Simulation summary

Q: What does PET-OMAD-S+D3(BJ) (machine-learned potential) give for Cu3AgBr4 in P-43m?
A: The volume per atom is 23 Å3/atom.

Q: What does hybrid DFT (HSE06) give for TiO2 in P42/nmc?
A: The calculated E_g is 3.9 eV.
Experimentally, TiO2 (phase not stated) has a band gap of 3.2 eV (bulk).

Task: estimate the DFT (r2SCAN) result for WO3 in Cmcm (sheared by +4.5% between the [001] and [100] axes).
Answer: conduction-band effective mass 0.38 m_e
As measured, unstrained WO3 (P21/c) has an electron mass of 0.9 m_e (298 K, approximate value).

Q: What does GW (G0W0@PBEsol) give for LiNbO3-type LiTaO3?
A: The calculated E_g is 5.3 eV.
In the lab, it shows an optical gap of 4.7 eV (near-stoichiometric ferroelectric LiTaO3, UV-visible-NIR absorption).

Q: What does GFN1-xTB (tight binding) give for hcp Rh in P63/mmc?
A: The volume per atom is 14 Å3/atom.
As measured, Rh (Fm-3m) has a volume of 13.75 Å³/atom (diffraction).

Task: estimate the hybrid DFT (HSE06) result for MgO in Fm-3m.
Answer: calculated lowest direct bandgap 6.202 eV
In the lab, it shows a band gap of 7.8 eV (direct).

Q: What does vdW-DF-cx give for SnGe3 in P3m1?
A: The volume per atom is 27 Å3/atom.

Task: estimate the DFT (r2SCAN) result for LaAgTi2O6 in P4/mmm (remark: doubtful: it includes the strain energy of another functional's geometry).
Answer: heat of formation -3.1 eV per atom

Task: estimate the HSE06@PBE result for LaAl3O6 in R3.
Answer: calculated E_g 6.3 eV

Q: What does DFT (r2SCAN) give for InGaPAs in Pm (under biaxial strain of +1.5% in the (100) plane)?
A: The volume per atom is 25 Å3/atom.

Task: estimate the r²SCAN+D4 result for InAl3As4 in R3m (+1.6% biaxial strain in the (0001) plane).
Answer: calculated lowest direct bandgap 1.226 eV

Task: estimate the DFT (PBE) result for Ta2TiAl9 in Fmmm.
Answer: volume per atom 16 Å3/atom